DFT-PBEsol run on tetragonal digallium pentatelluride [I4/m], Pt_Te (4-fold site), substituted fraction x = 1/20 finished: substitution energy = -0.23 eV
N12 run on tetragonal Zr2Sn [I4/mcm] finished: DOS within ~0.4 eV of E_F = 0.640 states/eV per atom
DFT-HSE06 run on hexagonal diiron silicide [P-62m], (10-10) facet, thickness t = 22.2 Å finished: net magnetization = 1.57 μB/atom
DFT-r2SCAN run on angelellite (Fe4As2O11) [P-1], Sn substituting for Fe (site 2 of 2), 1 in 8 (remark: not the ground state) finished: net spin magnetization integrated over the cell = 34 μ_B, maximum local spin moment = 3.983 μ_B
DFT-HSE06 run on tetragonal Nb3Al2 [P4/mbm], (100) facet, thickness t = 10.4 Å (remark: doubtful: it includes the strain energy of another functional's geometry) finished: specific surface energy = 2.76 J/m2
BEEF-vdW run on orthorhombic TiCo5 [Cmmm], (100) facet, thickness t = 7.0 Å (remark: doubtful) finished: DOS within ~0.2 eV of E_F = 1.197 states/eV per atom, near-E_F spin polarization = -68.37 %, maximum local spin moment = 1.734 μ_B
DFT-r2SCAN run on hexagonal Ru3Co [P-6m2], neutral C_i, supercell of 36 atoms, under cobalt-rich conditions finished: E_form = 0.84 eV
DFT-r2SCAN run on monoclinic Pd2NiAg3Sn2 [Pm], Pt_Pd (site 2 of 2), substituted fraction x = 1/8 finished: length of lattice vector a = 4.960 angstrom, length of lattice vector b = 4.615 angstrom, c-axis lattice parameter = 5.824 angstrom, mean dopant–neighbour distance over the 12 closest atoms = 2.873 angstrom, ΔV_atom/V_atom = 0.022 %
HISS run on β-MgMoO4 [C2/m] finished: calculated width of the largest electronic gap close to E_F = 6.118 eV, calculated occupied-unoccupied gap = 6.118 eV; vs lab value: band gap = 4.97 eV (single crystal, optical absorption edge)
DFT-HSE06 run on cubic TiW3 [Fm-3m], neutral Vac_Ti, 32-site supercell finished: DOS within ~0.4 eV of E_F = 0.616 states/eV per atom
PET-OMat-S (machine-learned potential) run on tetragonal Mn4Fe2PtNi3 [P4mm] (remark: without LO-TO splitting) finished: highest optical phonon frequency at Γ = 277 1/cm
DFT-PBEsol run on orthorhombic Ti2N2O [Cmc2_1] finished: ε(0) = 11.8
r2SCAN+SOC run on CaBi2F8 [I4/mmm], (101) surface, 10.0 Å film finished: calculated band gap = 4.42 eV
DFT-r2SCAN run on trigonal Pd2Ge [P31m], Au_Pd (11-fold site), substituted fraction x = 1/18 finished: DOS within ~0.4 eV of E_F = 0.192 states/eV per atom
DFT-HSE06 run on Cd2HgZnTe4 [Pm], neutral Hg vacancy, 32-atom cell (remark: doubtful: the moment doesn't fit the electron count, so bands are partly filled on this k-mesh) finished: calculated width of the largest electronic gap close to E_F = 1.114 eV, calculated occupied-unoccupied gap = 0.000 eV, net spin magnetization integrated over the cell = 1.25 μ_B, maximum local spin moment = 0.198 μ_B
DFT-HSE06 run on monoclinic Fe3CoPt4Ni6 [Pm] (remark: doubtful: it includes the strain energy of another functional's geometry) finished: E_f = -0.19 eV atom⁻¹
PBEsol+D3(BJ) run on tetragonal RbKMgH4 [I4mm], neutral Vac_K, 63-atom supercell, referenced to the pure elements (remark: doubtful: it includes the strain energy of another functional's geometry) finished: E_form = 3.53 eV
DFT-HSE06 run on Ge2STe [P21/m], (010) surface, 8.0 Å film finished: conduction band minimum below the vacuum level = 4.04 eV
DFT-r2SCAN run on cubic Ta3Sn [Pm-3n], La_Ta, substituted fraction x = 1/24 finished: DOS within ~0.4 eV of E_F = 0.866 states/eV per atom
r2SCAN+SOC run on hexagonal SrRuGe3 [P6_3/mmc], (11-20) facet, thickness t = 12.3 Å finished: work function Φ = 4.11 eV
DFT-PBEsol run on ScPS4, Sn substituting for Sc in a sheet, 1 in 6 finished: ionization potential = 5.63 eV
DFT-PBEsol run on monoclinic TiVNi2SiGe3 [C2/m] finished: DOS within ~0.4 eV of E_F = 0.638 states/eV per atom
HISS run on orthorhombic Sr5CaZn6 [Cmmm], (010) facet, thickness t = 8.0 Å finished: calculated band gap = 0.00 eV
DFT-HSE06 run on ScCuSnS3 [Cmc21], (110) surface, 7.2 Å film finished: specific surface energy = 0.37 J/m2